Computed values

| compound | symmetry | system | theory | result | experiment |
|---|---|---|---|---|---|
| InNa$_{3}$Se$_{2}$ | Pmmm, no. 47 | - | DFT-LDA | lattice constant a 4.038 angstrom; cell parameter along the b axis 5.343 angstrom; lattice constant c 8.203 angstrom; mass per unit volume 3.206 g/cc; average nearest-neighbor distance 2.726 angstrom | - |
| GeNi$_{2}$Si | Pmc2$_{1}$, no. 26 | +1.5% biaxial strain in the (001) plane | GGA-PBEsol | lattice constant a 3.475 angstrom; cell parameter along the b axis 5.709 angstrom; lattice constant c 5.110 angstrom; mass per unit volume 7.146 g/cc; average nearest-neighbor distance 2.296 angstrom; minimum distance from Ni to its nearest neighbors 2.271 angstrom | - |
| HfPtSe$_{4}$ | P$\bar{3}$m1, no. 164 | - | PBE+D3(BJ) | lattice constant a 3.719 angstrom; lattice constant c 11.22 angstrom; mass per unit volume 8.519 g/cc; average nearest-neighbor distance 2.591 angstrom | - |
| GeSi2 | C2/c | -1.2% biaxial strain in the (001) plane | GGA-PBE | lattice constant a 11.61 angstrom; cell parameter along the b axis 6.706 angstrom; lattice constant c 7.566 angstrom; mass per unit volume 3.382 g/cc; average nearest-neighbor distance 2.361 angstrom; minimum distance from Si to its nearest neighbors 2.338 angstrom | - |
| cobalt(II) selenide | P6$_{3}$/mmc, no. 194 | at 8 GPa | GGA-PBEsol | lattice constant a 3.496 angstrom; lattice constant c 5.030 angstrom; mass per unit volume 8.603 g/cc; average nearest-neighbor distance 2.378 angstrom; minimum distance from Se to its nearest neighbors 2.378 angstrom; longest Se bond length in the first coordination shell 2.378 angstrom | CoSe (NiAs type, P63/mmc) at ambient pressure: a = 3.63, c = 5.3 Å, density 7.65 g/cm³ |
| Ag$_{2}$BaS$_{4}$Sn | I222, no. 23 | - | r²SCAN | lattice constant a 6.848 angstrom; cell parameter along the b axis 7.239 angstrom; lattice constant c 8.191 angstrom; mass per unit volume 4.908 g/cc; average nearest-neighbor distance 2.534 angstrom; minimum distance from S to its nearest neighbors 2.406 angstrom | a = 6.885, b = 7.122, c = 8.136 Å (single crystal, single-crystal X-ray diffraction, on the paper's own axes), density 5.003 g/cm³ (orthorhombic, single crystal, X-ray density) |
| vanadium dioxide | I4/m, no. 87 | at 10 GPa | GGA-PBE | lattice constant a 9.758 angstrom; lattice constant c 2.805 angstrom; mass per unit volume 4.125 g/cc; average nearest-neighbor distance 1.819 angstrom; minimum distance from O to its nearest neighbors 1.795 angstrom; longest O bond length in the first coordination shell 2.054 angstrom | VO2 (P21/c) at ambient pressure: density 4.65 g/cm³ (specific gravity); VO2 (VO2 (A_H), I4/m) at ambient pressure: a = 8.476, c = 3.824 Å |
| Ba$_{4}$CoO$_{8}$Ta | Cmmm, no. 65 | - | PBE+U | lattice constant a 5.869 angstrom; cell parameter along the b axis 13.16 angstrom; lattice constant c 5.853 angstrom | - |